At the r2SCAN level, strontium cobalt oxide (Sr2CoO4) (space group I4/mmm, no. 139) shows a V/N of 12.8 Å³/atom.
According to r2SCAN, a (11-1)-oriented O4 Te1 Zn1 surface (space group P2/c, no. 13) has a surface energy σ of 0.85 J m⁻².
Experimentally, Ni2B (I4/mcm) has a density of 8.03 g/cm³ (X-ray). According to PBEsol, dinickel boride (space group I4/mcm, no. 140) has a ρ_calc of 8.36 g/cm3, a decomposition energy ΔEd (compound minus competing phases) of -25 meV atom⁻¹ and a density of states at the Fermi energy of 0.60 per eV per atom.
At the r2SCAN level, the (103) surface of Zr4PtGa intermetallic (space group I422, no. 97) shows a workfunction of 3.76 eV.
In the lab, Zr3N4 (Pnma) shows a Young's modulus of 171.5 GPa (film, mean of five paired hardness and modulus readings). According to r2SCAN+rVV10, orthorhombic trizirconium tetranitride has a rigidity modulus of 100 GPa and a Young's modulus of elasticity of 258 GPa.
Experiment gives Nb2AlC (P63/mmc) a shear modulus of 117 GPa (polycrystal, ultrasonic speeds of sound) and a Young's modulus of 294 GPa (ceramic). At the r2SCAN level, Nb2AlC MAX phase shows a rigidity modulus of 120 GPa and a Young's modulus of elasticity of 296 GPa.
At the HSE06 level, Ba7La16Cu4CoPt4O40 (space group P1) (remark: the magnetic order is undecided) shows a maximum local magnetic moment of 2.44 Bohr magnetons, a spontaneous magnetization of 0.01 T and a FM stabilisation energy against the most favourable competing order of -1 meV per magnetic atom.
At the r2SCAN level, Sc3PbC (space group Pm-3m) shows a rigidity modulus of 84 GPa and a Young's modulus of elasticity of 198 GPa.
According to r2SCAN, protactinium germanide (Pa3Ge) (space group Pm-3m, no. 221) has a formation energy per atom of -0.32 eV atom⁻¹.
According to a learned potential, on slabs that it relaxed and DFT didn't, beta-VTeO4 (face: (0 1 0)) has a weighted surface energy ⟨γ⟩ from the Wulff construction (slabs optimised with an ML potential, not with DFT) of 0.65 J m⁻², a fractional contribution of the dominant facet family to the Wulff surface area, using MLFF-relaxed rather than DFT-relaxed slabs of 33 %, an equilibrium morphology flatness from MLFF-optimised slabs without DFT re-optimisation of 1.28, an equilibrium morphology elongation (slabs optimised with an ML potential, not with DFT) of 1.85, an equilibrium morphology sphericity (slabs optimised by ML potential, not by DFT) of 0.83 and a relative area of the {010} form in the equilibrium morphology (slabs optimised with a machine-learning force field, not by DFT) of 31 %.
According to r2SCAN, a (211)-oriented B2 iron rhodium surface (space group Pm-3m, no. 221) has a surface energy σ of 2.33 J m⁻².
At the r2SCAN level, the (100) surface of Mo2CuAl5 intermetallic (space group P4/mmm, no. 123) shows a surface energy σ of 2.16 J m⁻².
According to r2SCAN, γ′-Cu3Al has a ρ_calc of 7.48 g/cm3, a decomposition energy ΔEd (compound minus competing phases) of -2 meV atom⁻¹ and a density of states at the Fermi energy of 0.32 per eV per atom.
According to r2SCAN+rVV10, ScInS3 (space group I41/amd) has a net magnetization of 0.00 Bohr magnetons per atom.
According to r2SCAN, the (11-22) surface of Rh2SnBi (space group P-6m2) has a surface energy σ of 1.20 J m⁻².
At the DD-RSH-CAM with spin-orbit coupling level, rubidium mercury selenide (Rb4HgSe3) (space group Cc, no. 9) shows a calculated smallest vertical gap relative to the band gap Eg, both from DD-RSH-CAM of 0.00 eV.
When SrV2O6 (Pnma) is measured, the volume is 12.49 Å³/atom (diffraction). According to r2SCAN, strontium metavanadate (space group Pnma, no. 62) has a V/N of 12.5 Å³/atom.
According to r2SCAN, Pd5Pt5In2 intermetallic (space group C2/m, no. 12) has a V/N of 15.7 Å³/atom.
At the r2SCAN level, Zr2Mn3Ni intermetallic (space group P63/mmc, no. 194) shows a ρ_calc of 6.96 g/cm3, a decomposition energy ΔEd (compound minus competing phases) of 7 meV atom⁻¹, a cohesive energy of the solid of 4.53 eV atom⁻¹ and a density of states at the Fermi energy of 0.79 per eV per atom.
According to r2SCAN+rVV10, orthorhombic calcium titanium trioxide has a net magnetization of 0.00 Bohr magnetons per atom.
At the PBEsol level, lithium yttrium boride (LiY27B53) (space group P-6m2, no. 187) shows a formation energy per atom of -0.59 eV atom⁻¹.
According to r2SCAN, the (201) surface of scandium cobalt silicide (ScCoSi) (space group Pnma, no. 62) (remark: on (201), N next to Sc, H to Co and Sc) has a r2SCAN final-state (FS) energy of NH3 split into neighbouring adsorbates of -2.73 eV.
According to r2SCAN+U, zinc vanadium oxide (Zn2V4O9) (space group C2/c, no. 15) has a V/N of 10.3 Å³/atom.
At the r2SCAN+D4 level, Se1 Te1 Ti1 (space group P3m1, no. 156) shows a net magnetization of 0.00 Bohr magnetons per atom.
At the r2SCAN0 level, barium calcium scandium oxide (Ba9Ca17ScO27) (space group P3m1, no. 156) shows a net magnetization of 0.00 Bohr magnetons per atom.
According to r2SCAN, a (311)-oriented yttrium dodecaboride surface (space group Fm-3m, no. 225) has a surface energy σ of 2.95 J m⁻².
According to r2SCAN+rVV10, C6H8N4S (space group C2/c, no. 15) has a calculated minimum direct band gap of 3.10 eV.
According to r2SCAN, bismuth indium sulfide (BiInS2) (space group P-1, no. 2) has a net magnetization of 0.00 Bohr magnetons per atom.
Experimentally, Pt3Ge2 (Pnma) has a volume of 15.83 Å³/atom (diffraction). At the r2SCAN level, platinum germanide (Pt3Ge2) (space group Pnma, no. 62) shows a V/N of 16.1 Å³/atom.
According to r2SCAN, NiRh3 (space group I4/mmm) has a lowest antisite pair formation energy of 0.24 eV.
At the HSE06 level, aluminium monoselenide (space group P63/mmc, no. 194) shows a calculated bandgap energy of 1.81 eV.
According to evGW0 from r2SCAN, barium calcium telluride (BaCaTe4) (space group P4/nbm, no. 125) has a minimum vertical QP gap in eigenvalue-only self-consistent GW with fixed W (evGW0) of 2.13 eV.